## triclinic AgBiFe2O6(O2) (P1, #1)
r2SCAN+U results
cell volume per atom: 13.0 Å³ per atom

## rhombohedral Fr2TaTe3O12 (R-3m, #166)
DFT-r2SCAN results
cell volume per atom: 15.6 Å³ per atom

## monoclinic Sr6Zn2N (P21/c, #14)
DFT-r2SCAN results
cell volume per atom: 35.2 Å³ per atom

## orthorhombic BaYb2CuO5 (Pnma, #62)
DFT-r2SCAN results
cell volume per atom: 13.2 Å³ per atom
lab value: volume = 13.28 Å³/atom (diffraction)